{"formula": "MnP-type PdSi", "xc": "DFT (LDA)", "bulk modulus [GPa]": 181}
{"formula": "Hf3Zr2Si4", "sg": "P41212", "case": "(001) surface", "xc": "DFT-r2SCAN", "surface energy σ [J m-2]": 2.15}
{"formula": "Zr3B4(001) surface", "sg": "Immm", "xc": "the study of adsorption in BEEF-vdW (on RPBE's structures)", "BEEF-vdW ensemble uncertainty in the H adsorption energy [eV]": 0.10, "BEEF-vdW uncertainty in the adsorption energy of OH [eV]": 0.24, "σ_BEEF-vdW(ΔE_ads(H) − ΔE_ads(OH)) [eV]": 0.15}
{"formula": "GaMoTiC", "sg": "P-3m1", "xc": "DFT-r2SCAN", "V/N [Å^3/atom]": 13.4}
{"formula": "CoGe", "sg": "Pm-3m", "xc": "DFT-r2SCAN", "site magnetic moment (max.) [Bohr magnetons]": 1.00, "magnetic polarization J [T]": 0.44, "absolute value of the spin polarization at EF [%]": 31, "ferromagnetic stabilization energy relative to the lowest competing magnetic order [meV per magnetic atom]": 79}
{"formula": "GdFeO3-type RuSrO3(120) surface", "xc": "DFT-r2SCAN", "surface energy σ [J m-2]": 1.47}
{"formula": "Ni2PdSi4", "sg": "R-3m", "xc": "DFT-r2SCAN", "formation energy [eV/atom]": -0.42}
{"formula": "RhYO3(110) surface", "sg": "Pnma", "xc": "DFT-r2SCAN", "surface energy σ [J m-2]": 2.02}
{"formula": "Al8Fe4Dy", "sg": "I4/mmm", "xc": "DFT-r2SCAN", "remark": "4f moments left out", "magnetization M [μB/atom]": 0.54}
{"formula": "Bi3SmO6", "sg": "R-3", "xc": "DFT-r2SCAN", "remark": "4f moments left out", "magnetization M [μB/atom]": 0.00}
{"formula": "BiNiSe", "sg": "P213", "case": "(210) surface, no spin", "xc": "RPBE", "work function Φ [eV]": 4.42}
{"formula": "Li2MnN2", "sg": "Ibam", "xc": "DFT-r2SCAN", "formation energy [eV/atom]": -0.64}
{"formula": "SnGe3O8", "sg": "P3221", "xc": "DFT-r2SCAN", "magnetization M [μB/atom]": 0.00}
{"formula": "HgCu2SiTe2Se2", "sg": "C2", "xc": "r²SCAN+rVV10, with faces that a learned potential relaxed and DFT didn't", "5 nm particle formation energy from slabs optimized with a machine learning potential rather than DFT [eV/atom]": -0.127}
{"formula": "BaS2", "sg": "C2/c", "experiment": "BaS2 (C2/c): band gap 2.72 eV (nanostructure, diffuse reflectance)", "xc": "an optimally tuned hybrid with spin-orbit coupling", "computed bandgap energy [eV]": 3.75}
{"formula": "Zr2GeN", "sg": "P63/mmc", "case": "beryllium interstitial", "xc": "DFT-r2SCAN", "binding energy of an extra beryllium atom to the host lattice [eV]": -0.05, "V(host + one Be atom) − V(host) [Å3]": 4.6, "net cell magnetic moment change ΔM for one added Be atom [Bohr magnetons]": 0.00}
{"formula": "PdBaSi(110) surface", "sg": "P213", "xc": "DFT-r2SCAN", "remark": "on (110), S next to Ba and Si, H to Ba and Pd", "dissociative chemisorption energy of H2S with fragments on neighbouring sites at the r²SCAN level [eV]": -1.97}
{"formula": "Ga3Cu2Mg(001) surface", "sg": "P4mm", "xc": "DFT-r2SCAN", "surface energy σ [J m-2]": 0.89}
{"formula": "Ga7PdAg8O16(20-1) surface", "sg": "C2/m", "xc": "DFT-r2SCAN", "remark": "may be polar", "surface energy σ [J m-2]": 1.32}
{"formula": "V2Ni3O8", "sg": "Cmce", "experiment": "density 4.86 g/cm³ (powder, X-ray density, X-ray and neutron diffraction)", "xc": "DFT-r2SCAN", "density [g/cm³]": 4.93, "energy relative to competing phases [meV atom⁻¹]": -24, "atomisation energy per atom [eV/atom]": 5.51}
{"formula": "Hg2Mg", "sg": "I4/mmm", "xc": "DFT-PBEsol", "magnetization M [μB/atom]": 0.00}
{"formula": "inverse Heusler GaCoFe2", "xc": "DFT-r2SCAN", "modulus of elasticity in shear [GPa]": 58, "Young's modulus of elasticity [GPa]": 157}
{"formula": "CuNi6Cr(112) surface", "sg": "P4/mmm", "xc": "RPBE", "H adsorption energy (RPBE) [eV]": -0.49, "S adsorption energy (RPBE) [eV]": -1.96, "RPBE adsorption energy of H relative to that of S [eV]": 1.47}
{"formula": "MgCa3Te4", "sg": "R-3m", "xc": "DFT-r2SCAN", "V/N [Å^3/atom]": 30.9}
{"formula": "CdAgLaAs2", "sg": "P3m1", "xc": "DFT-r2SCAN", "density [g/cm³]": 6.95, "energy relative to competing phases [meV atom⁻¹]": -16, "atomisation energy per atom [eV/atom]": 3.56}
{"formula": "Re3Co", "sg": "P63/mmc", "xc": "DFT-r2SCAN", "site magnetic moment (max.) [Bohr magnetons]": 0.83, "magnetic polarization J [T]": 0.14, "absolute value of the spin polarization at EF [%]": 41, "ferromagnetic stabilization energy relative to the lowest competing magnetic order [meV per magnetic atom]": 11}
{"formula": "NiTiSb", "sg": "F-43m", "xc": "DFT-r2SCAN", "site magnetic moment (max.) [Bohr magnetons]": 0.46, "magnetic polarization J [T]": 0.00, "absolute value of the spin polarization at EF [%]": 0.00, "ferromagnetic stabilization energy relative to the lowest competing magnetic order [meV per magnetic atom]": -9}
{"formula": "Hf2NbMn8Al", "sg": "P3m1", "xc": "DFT-r2SCAN", "site magnetic moment (max.) [Bohr magnetons]": 3.03, "magnetic polarization J [T]": 0.00, "absolute value of the spin polarization at EF [%]": 0.00}
{"formula": "Sn2Au4K", "sg": "I4/mcm", "xc": "DFT-r2SCAN", "formation energy [eV/atom]": -0.23}
{"formula": "PbTh(001) surface", "sg": "I41/amd", "xc": "DFT-r2SCAN", "work function Φ [eV]": 3.38}
{"formula": "PtSi64", "sg": "R-3m", "xc": "HSE06 with spin-orbit coupling", "computed bandgap energy [eV]": 0.81}
{"formula": "ErTa3O9", "sg": "P21/m", "xc": "DFT-r2SCAN", "density [g/cm³]": 8.93, "energy relative to competing phases [meV atom⁻¹]": 2}